tetragonal Fe3Co2Pd (P4/mmm), keeping the Fe3Co2Ni lattice by DFT (PBE) -> net spin moment 2.04 μB/atom
Be3MnAu3Cd (R3) by DFT (r2SCAN) -> density of states within about 0.4 eV of the Fermi energy 0.257 states/eV per atom, maximum spin magnetic moment on a single atom 3.936 Bohr magnetons
wurtzite ZnS (P63mc) by Stillinger-Weber (force field) -> V/N 19.7 Å³ per atom; vs experiment: volume = 19.81 Å³/atom (diffraction)
PtGe (F-43m), on the lattice of SnGe by DFT (r2SCAN) (remark: without LO-TO splitting) -> top zone-centre optical mode 121 cm^-1
monoclinic ordered WS1.25Se0.75 (Pm), ordered Pm structure with 40% unlike-atom pairs by MACE-MPA-0+D3(BJ) (machine-learned potential) -> V/N 18.9 Å³ per atom
In6GaSb (P-6m2) by PET-OMAD-S (machine-learned potential) (remark: without LO-TO splitting) -> top zone-centre optical mode 113 cm^-1
bixbyite V2O3 by DFT (PBEsol) -> V/N 10.0 Å³ per atom; vs experiment: V2O3 (R-3c): volume = 9.88 Å³/atom (diffraction)
trigonal WSiC2 (P3m1) by TPSS (remark: doubtful: it includes the strain energy of another functional's geometry) -> formation energy 0.17 eV atom⁻¹
trigonal Na3Cl2I (P-3m1) by MS2 -> reciprocal of the direction-averaged inverse hole effective mass 0.830 m0
2H-SnS2 (P-3m1), at 3 GPa by PBE+D3(BJ) (remark: without LO-TO splitting) -> top zone-centre optical mode 338 cm^-1; vs experiment: SnS2 (P-3m1) at ambient pressure: highest zone-centre phonon = 339 cm⁻¹ (single crystal, room-temperature far-infrared reflectivity)
monoclinic Ge3HfO8 (C2/m) by DFT (PBEsol) -> formation energy -2.19 eV atom⁻¹
ScBN2 (P-3m1) by rev-vdW-DF2 -> V/N 9.9 Å³ per atom
orthorhombic NbWMo2S8 (Pmm2), uniaxially strained by -1% along [100] by PBE+D3(BJ) -> maximum distance from Nb to its first-shell neighbors 2.453 Å, mean transverse normal strain 0.165 %
monoclinic ordered Sn0.5Ge0.5Se2 (P2_1/c), uniaxially strained by +0.8% along [010] by DFT (LDA) -> V/N 25.0 Å³ per atom
trigonal SnO2 (P3_221) by PBE+D3(BJ) -> V/N 16.3 Å³ per atom; vs experiment: SnO2 (P42/mnm): volume = 11.91 Å³/atom (diffraction)
tetragonal ScPb2SbO6 (P4/mmm) by DFT (PBE) -> reciprocal of the direction-averaged inverse hole effective mass 0.651 m0, modulus of rigidity (Hill average) 77.68 GPa, Young's modulus (Voigt–Reuss–Hill average) 196.8 GPa, C11 239.5 GPa, C12 93.38 GPa
Au, under an applied pressure of 6 GPa by DFT (r2SCAN) -> density of states within about 0.2 eV of the Fermi energy 0.263 states/eV per atom, ⟨vF⟩ 14.31 10⁵ m/s
orthorhombic PdNiGe2 (Pmn2_1), +1% strain along [001], no Poisson relaxation by DFT (PBE) -> density of states within about 0.2 eV of the Fermi energy 0.342 states/eV per atom, strain energy Es 0.801 meV atom⁻¹, uniaxial stress (+ tensile, − compressive) 1.599 GPa
tetragonal Si2GeC (P-4m2), uniaxially strained by +1.6% along [110] by DFT (PBEsol) -> a-axis length 3.442 Å, cell parameter along the c axis 5.103 Å, crystal density 3.869 g/cm3, avg. NN distance rNN 2.069 Å, shortest Ge–X distance (X in the first shell) 2.326 Å, maximum distance from Ge to its first-shell neighbors 2.326 Å
monoclinic Al3PAsSb (Cm) by DFT (PBEsol) (remark: doubtful) -> reciprocal of the direction-averaged inverse hole effective mass 0.406 m0
trigonal NbWS2Se2 (P3m1) by PBE+D3(BJ) -> density of states within about 0.2 eV of the Fermi energy 0.463 states/eV per atom
monoclinic TaTiSi2 (P2_1/m), keeping the HfTiSi2 lattice by DFT (PBE) -> avg. NN distance rNN 2.541 Å, ⟨dNN⟩ (Ta site, 7-fold coordination) 2.712 Å
InAlNSb (R3m), on the lattice of InGaNSb by DFT (PBE) -> density of states within about 0.2 eV of the Fermi energy 0.249 states/eV per atom, Drude ħω_p (c-axis component) 2.064 eV, product of resistivity and electron mean free path, averaged over directions 35.33 10⁻¹⁶ Ω m², ρλ figure of merit for basal-plane transport 28.93 10⁻¹⁶ Ω m²
cubic Cs4SnS4 (P-43m) by PET-MAD-S 1.6 (machine-learned potential) -> lowest q = 0 optical phonon frequency ν_opt (minus sign if imaginary) 42.69 cm^-1
trigonal AlB5N5P (P3m1), under an applied pressure of 2 GPa by PBE+D3(BJ) -> relative volume change -5.206 %
orthorhombic Ba3Ti2SnO9 (Cmmm), under an applied pressure of 10 GPa by rigid-ion Morse (force field) -> V/N 12.5 Å³ per atom
In2TeSe, sheet by hybrid DFT (HSE06) (remark: doubtful) -> electron affinity (EA) 3.85 eV
hexagonal HgTe (P6_3mc) by DFT (LDA) -> V/N 34.4 Å³ per atom; vs experiment: HgTe (F-43m): volume = 33.85 Å³/atom (diffraction)
AlB3N4 (Imm2), at 6 GPa by r2SCAN+D3(BJ) (remark: doubtful) -> conduction-band effective mass 0.82 m0
PbFCl-type CaFCl, under an applied pressure of 10 GPa by DFT (PBE) -> V/N 15.6 Å³ per atom; vs experiment: CaFCl (P4/nmm) at ambient pressure: volume = 17.23 Å³/atom (diffraction)
monoclinic ordered Hf0.25Zr0.75C (C2/m), -3% (010) biaxial strain by RPBE -> density of states within about 0.2 eV of the Fermi energy 0.144 states/eV per atom, strain energy Es 38.45 meV atom⁻¹, average of the two in-plane principal stresses (tension taken as positive) -16.38 GPa
orthorhombic LaTaN2O (Fmmm), +2% strain along [010], no Poisson relaxation by DFT (r2SCAN) (remark: doubtful) -> reciprocal of the direction-averaged inverse hole effective mass 2.025 m0